DFT results

formula; symmetry; system; method; remark; result; measured
C₂H₆Cd; P2₁/c; at 6 GPa; optPBE-vdW; -; volume 8 Å³ per atom; C2H6Cd (P21/c) at ambient pressure: volume = 11.16 Å³/atom (150 K, diffraction)
Rh₅Cu₂; Immm; -1.2% uniaxial strain along [001]; HSE; -; volume 13 Å³ per atom; -
Ti₅Ir₃Ga₂; P3m1; on the lattice of Ti5Cu3Ga2; HSE; -; density of states within about 0.2 eV of the Fermi level 0.602 states/eV per atom; -
MoFe3B4; Pm; -; GGA-PBEsol; -; net magnetic moment 0.6 μB per atom; -
Hf₈NiCo₃; P4/mmm; +1.5% biaxial strain in the (001) plane; r²SCAN; -; strain normal to the (001) plane -1.942 %; -
ordered In₀.₅Al₀.₅P₀.₅As₀.₅; Pmm2; +3% uniaxial strain along [001], other dimensions held; HSE06@PBE; -; calculated smallest direct gap 1.563 eV; -
ordered Ba₀.₅Sr₀.₅Fe₂O₄; P3̄1m; -; GGA-PBEsol; not the ground state; largest spin moment on one atom 3.878 μB; -
InCuGa2Te4; I-42m; -; PET-OMat-S (machine-learned potential); -; formation energy -0.2 eV per atom; -
C₈H₁₀ClNO; P1̄; -; rVV10; doubtful; hole mass (harmonic mean over directions) 2.408 m_e; -
In₃Al₃P₅Sb; P3m1; +3% biaxial strain in the (10-10) plane, other dimensions held; GFN1-xTB (tight binding); -; "energy relative to the unstrained cell 18.20 meV/atom; mean in-plane stress, positive in tension 4.167 GPa"; -
MnPt₇; I4/mmm; +1.5% uniaxial strain along [110]; r²SCAN; -; "density of states within about 0.2 eV of the Fermi level 0.980 states/eV per atom; spin polarisation near the Fermi level 15.62 %; largest spin moment on one atom 4.073 μB; energy relative to the unstrained cell 2.293 meV/atom; uniaxial stress, positive in tension 3.212 GPa"; -
ZnIrBr₆; P3̄; -; PET-OMAD-S (machine-learned potential); doubtful: the cells may differ in a second way, such as a distortion that only some of them made, so their differences needn't come from the stated change; energy relative to the R-3 order -22.65 meV/atom; -
NaDySSe; R3m; -; GGA-PBEsol; -; "density of states within about 0.2 eV of the Fermi level 1.478 states/eV per atom; mean Fermi velocity 0.463 10⁵ m/s; spin polarisation near the Fermi level -99.79 %; largest spin moment on one atom 4.746 μB"; -
ZnAg3; Pm-3m; -; MACE-MPA-0 (machine-learned potential); -; "longitudinal speed of sound in a polycrystal 3.471 km/s; transverse speed of sound in a polycrystal 1.650 km/s; elastic Debye temperature 214.3 K"; -
C6F4I2; P21/c; at 1.5 GPa; HSE12; -; calculated band gap 4.4 eV; -
Ge₃PO₄F₃; P1; -; GGA-PBEsol; -; volume 16 Å³ per atom; -